How well do first-principles methods describe Tl3V5O14 (P31m)?

Volume. Calculations give 15.39 Å³/atom with DFT-r2SCAN, 16.19 Å³/atom with DFT-PBEsol, 14.68 Å³/atom with r2SCAN+U+rVV10 and 16.86 Å³/atom with PBE+U. In the lab it is 15.29 Å³/atom (296 K, diffraction).

Lattice constant a. Calculations give 8.82 Å with PBE+U. Experiment gives 8.74 Å (296 K, diffraction).

Lattice constant c. Calculations give 5.504 Å with PBE+U. Experiment gives 5.085 Å (296 K, diffraction).